{"compound": "AgCu3Cl4", "space_group": "I-42m", "method": "DFT (r2SCAN)", "formation energy from the elements [eV atom⁻¹]": -0.56}
{"compound": "Ag7ZnGa7TcTe4S12", "space_group": "P1", "method": "DFT (r2SCAN)", "formation energy from the elements [eV atom⁻¹]": -0.48}
{"compound": "K2W4O13", "space_group": "P-3", "method": "DFT (r2SCAN)", "formation energy from the elements [eV atom⁻¹]": -2.37}
{"compound": "ZrAl2Ge", "space_group": "Pmma", "method": "DFT (r2SCAN)", "formation energy from the elements [eV atom⁻¹]": -0.39}
{"compound": "Cs2GaAlTe4", "space_group": "C2", "method": "r²SCAN+rVV10", "formation energy from the elements [eV atom⁻¹]": -0.93}
{"compound": "Tl4WO5", "space_group": "P4/n", "method": "DFT (r2SCAN)", "formation energy from the elements [eV atom⁻¹]": -1.44}
{"compound": "La3RuIr2In3", "space_group": "P-62m", "method": "DFT (LDA)", "formation energy from the elements [eV atom⁻¹]": -0.57}
{"compound": "Ta5NbIr4Pt2Al4Sb2", "space_group": "C2", "method": "DFT (r2SCAN)", "formation energy from the elements [eV atom⁻¹]": -0.69}
{"compound": "Pt2Ag", "space_group": "P-3m1", "method": "r²SCAN+D4", "formation energy from the elements [eV atom⁻¹]": -0.03}
{"compound": "Ba2PdGe", "space_group": "P21/m", "method": "DFT (r2SCAN)", "formation energy from the elements [eV atom⁻¹]": -0.68}
{"compound": "Ta3Os", "space_group": "Pm-3n", "method": "DFT (r2SCAN)", "formation energy from the elements [eV atom⁻¹]": -0.37}
{"compound": "Ba2CaB2N4", "space_group": "R-3m", "method": "hybrid DFT (HSE06)", "formation energy from the elements [eV atom⁻¹]": -1.10}
{"compound": "Re23OsAl24Si24H", "space_group": "P1", "system": "no spin", "method": "DFT (r2SCAN)", "formation energy from the elements [eV atom⁻¹]": -0.49}
{"compound": "Er6Ge2SiS14", "space_group": "P3", "method": "DFT (r2SCAN)", "formation energy from the elements [eV atom⁻¹]": -1.71}
{"compound": "Sc2ZrN", "space_group": "Immm", "method": "DFT (r2SCAN)", "formation energy from the elements [eV atom⁻¹]": -1.00}
{"compound": "CuTe", "space_group": "P3m1", "method": "r²SCAN+D4", "formation energy from the elements [eV atom⁻¹]": -0.01, "observed": "CuTe (Pmmn): formation enthalpy = -23.19 kJ/mol, or -0.1202 eV/atom (powder, 298 K, high-speed emf)"}
{"compound": "TlIn2Ga2O6(AsO4)", "space_group": "P-1", "method": "r²SCAN+rVV10", "formation energy from the elements [eV atom⁻¹]": -1.66}
{"compound": "Pt8Ag14F", "space_group": "P2/m", "method": "DFT (r2SCAN)", "formation energy from the elements [eV atom⁻¹]": -0.13}
{"compound": "Na2IrN", "space_group": "P3121", "method": "DFT (r2SCAN)", "formation energy from the elements [eV atom⁻¹]": -0.16}
{"compound": "CsCuSiS3", "space_group": "C2/m", "method": "DFT-PBEsol", "formation energy from the elements [eV atom⁻¹]": -0.80}
{"compound": "BiBO3", "space_group": "P21/c", "method": "DFT (r2SCAN)", "formation energy from the elements [eV atom⁻¹]": -1.99}
{"compound": "Cu4Si", "space_group": "I4/m", "method": "DFT (r2SCAN)", "formation energy from the elements [eV atom⁻¹]": -0.05}
{"compound": "BaMn4FeGaAs2", "space_group": "P4/mmm", "method": "DFT (r2SCAN)", "formation energy from the elements [eV atom⁻¹]": -0.53}
{"compound": "Zr12Au4C9Bi6", "space_group": "P-31m", "method": "DFT (r2SCAN)", "formation energy from the elements [eV atom⁻¹]": -0.68}